Simulation summary

Crystal; Space group; System; Functional; Remark; Result; experimental value
TiSn2Se6; C2/m, #12; two-dimensional (2D) nanosheet, 1 layer; DFT-LDA; -; WF 5.82 eV; -
La2GeBr2; R-3m, #166; two-dimensional (2D) nanosheet, 3 layers; rev-vdW-DF2; -; EA 4.47 eV; -
elemental tantalum; Im-3m, #229; (111) facet, 4.7 Å film; GGA-PBE; -; calculated band gap 0.00 eV; bulk Ta (Im-3m): band gap = 0 eV (a metal, no gap)
HfTi2N3; P-3m1; -; GGA-PBEsol; -; ΔE_f -1.94 eV atom⁻¹; -
Au2S3; Fdd2; (010) surface, 3.6 Å film; HSE06@PBE; doubtful: the step to a band edge, which was taken from another method's bands, may not hold here; EA 5.83 eV; -
Ca3Ag3P2As; P-62m, #189; (10-10) facet, 18.1 Å film; DFT-LDA; -; calculated band gap 0.00 eV; -
2H-gallium monophosphide; -; -; GGA-PBEsol; -; average volume per atom 20.1 Å³ per atom; GaP (F-43m): volume = 20.24 Å³/atom (diffraction)
In3GaP4; Amm2; Sn substituting for Ga, 1 in 4; SevenNet-l3i5 (machine-learned potential); -; energy of substitution 0.70 eV; -